{"formula": "IrSbI", "sg": "P2₁/c", "xc": "DFT (r2SCAN)", "volumetric mass density [g/cm3]": 10.38, "decomposition energy (negative if stable) [meV atom⁻¹]": 355, "cohesive energy per atom [eV/atom]": 3.60, "electronic density of states at the Fermi level N(E_F) [per eV per atom]": 0.41}
{"formula": "Li₃Al₂VO₆", "sg": "C2/m", "xc": "r²SCAN+U", "formation energy from the elements [eV/atom]": -2.83}
{"formula": "Ti₂MoZn", "sg": "Fm-3m", "xc": "DFT (r2SCAN)", "total magnetic moment per atom [μB/atom]": 0.00}
{"formula": "rocksalt CaO", "observed": "shear modulus = 81 GPa, Young's modulus = 181 GPa (polycrystal, 273 K)", "xc": "DFT (r2SCAN)", "G [GPa]": 82, "Young's modulus [GPa]": 200}
{"formula": "Sr₂BiScO₆", "sg": "P2₁/c", "xc": "r²SCANh", "formation energy from the elements [eV/atom]": -2.67}
{"formula": "Pd2P2O7", "sg": "C2/m", "xc": "hybrid DFT (HSE06)", "computed smallest direct band-gap energy E_g,dir [eV]": 3.17}
{"formula": "Sc₂C", "sg": "P6₃mc", "xc": "r²SCAN+rVV10", "computed E_gap [eV]": 0.00}
{"formula": "Cu₃N₂I₃", "sg": "Pmma", "xc": "DFT (r2SCAN)", "O₂ uptake by weight in the first reaction step [%]": 1.6}
{"formula": "Na5Al2P", "sg": "P-6m2", "xc": "LAK", "formation energy from the elements [eV/atom]": -0.20}
{"formula": "RbLi₄Cl₅", "sg": "I-4", "xc": "hybrid DFT (HSE06)", "mean atomic volume [Å3/atom]": 24.1}
{"formula": "Hg₄CdO₅", "sg": "C2", "xc": "r²SCAN+rVV10", "volumetric mass density [g/cm3]": 10.71, "decomposition energy (negative if stable) [meV atom⁻¹]": 9, "cohesive energy per atom [eV/atom]": 2.47}
{"formula": "double perovskite Sr₂MnUO₆", "xc": "DFT (r2SCAN)", "remark": "the magnetic order is undecided", "total magnetic moment per atom [μB/atom]": 0.50}
{"formula": "CeMg₂Si₂", "sg": "P4/mmm", "observed": "volume = 20.83 Å³/atom (diffraction)", "xc": "DFT (r2SCAN)", "mean atomic volume [Å3/atom]": 21.0}
{"formula": "ZrW₃C₄", "sg": "P6₃/mmc", "xc": "DFT (PBE)", "total magnetic moment per atom [μB/atom]": 0.00}
{"formula": "Rb₂FeCrBr₆", "sg": "Cc", "xc": "r²SCAN+U+rVV10", "volumetric mass density [g/cm3]": 4.23, "decomposition energy (negative if stable) [meV atom⁻¹]": 14}
{"formula": "NaCo2MnO6", "sg": "Cm", "xc": "r²SCAN+U", "volumetric mass density [g/cm3]": 4.14, "decomposition energy (negative if stable) [meV atom⁻¹]": 31}